Compound; Symmetry; System; Method; Remark; Result; expt.
ordered Zr₅Al₀.₅Ga₀.₅Pb₃; P3̄1m; -; PET-MAD-S 1.6 (machine-learned potential); -; lowest Γ-point phonon frequency excluding acoustic modes (imaginary reported as negative) 52.38 cm-1; -
alpha-silicon nitride; P31c; biaxially strained by +3% in the (0001) plane, cell otherwise fixed; DFT (PBEsol); -; computed energy band gap 4.03 eV; unstrained Si3N4 (P31c): optical gap = 5.6 eV (powder, diffuse reflectance edge)
CrPdO₂ delafossite; -; under +2.4% shear between [0001] and [11̄00]; DFT (PBE); not the ground state; magnetic moment 0.72 μ_B/atom; -
Si₂CSn; R3m; -; DFT-LDA; -; "density of states within about 0.2 eV of the Fermi energy 0.293 states/eV per atom; average Fermi velocity 9.222 10⁵ m/s"; -
rhombohedral Sb; R-3m; +3.6% biaxial strain in the (0001) plane, other dimensions held; PET-OMat-S (machine-learned potential); -; "elastic strain energy 25.34 meV atom⁻¹; mean in-plane normal stress in the tension-positive convention 3.148 GPa"; -
HgCaC₂O₆; R3̄; -; SevenNet-0 (machine-learned potential); -; "stiffness matrix element C44 12.61 GPa; polycrystalline Poisson's ratio ν (Hill average) 0.413; longitudinal wave velocity of the polycrystalline aggregate 4.502 km/s; transverse sound velocity vt of the polycrystalline aggregate 1.734 km/s; Debye temperature derived from elastic moduli 250.3 K"; -
ordered Hf₀.₅Ti₀.₅O₂; Pmn2₁; 5 GPa; DFT (PBE); -; cell volume per atom 11.4 Å³/atom; -
ordered TiSi₀.₅Ge₀.₅; Pmmm; -; PET-OMat-S (machine-learned potential); without LO-TO splitting; ω_max(Γ) 355 cm-1; -
LaFeS3; Pm-3m; -; SCAN; -; "density of states within about 0.2 eV of the Fermi energy 0.537 states/eV per atom; spin polarization near the Fermi level -58.86 %; largest on-site spin moment 3.087 μ_B"; -
HfWTi2C4; C2/m; +3.6% shear strain between [100] and [010]; DFT (PBE); -; "average nearest-neighbor distance 2.162 angstrom; distance from tungsten to the closest atom in its first coordination shell 2.171 angstrom; distance from W to its farthest first-shell neighbor 2.233 angstrom"; -
α-magnesium hydride; P4₂/mnm; -; WC; -; computed minimum direct energy gap 4.396 eV; -
hexagonal diamond Si; P63/mmc; +1% uniaxial strain along [1-100], other dimensions held; PBE0; -; computed energy band gap 1.67 eV; unstrained Si (4-layer polytype, P63/mmc): band gap = 1.2 eV (optical transmission)
ordered In₀.₅Al₀.₅P₀.₅Sb₀.₅; R3m; -; DFT (PBEsol); without LO-TO splitting; ω_max(Γ) 410 cm-1; -
MnIrBa₂O₆; I4/mmm; -; r2SCAN meta-GGA; -; magnetic moment 0.00 μ_B/atom; -
Cu₂Ni; Fm3̄m; -; RPBE; -; cell volume per atom 14.3 Å³/atom; -
V₃TaC₄; P6̄m2; in the unit cell of TaNb₃C₄; WC; -; density of states within about 0.2 eV of the Fermi energy 0.751 states/eV per atom; -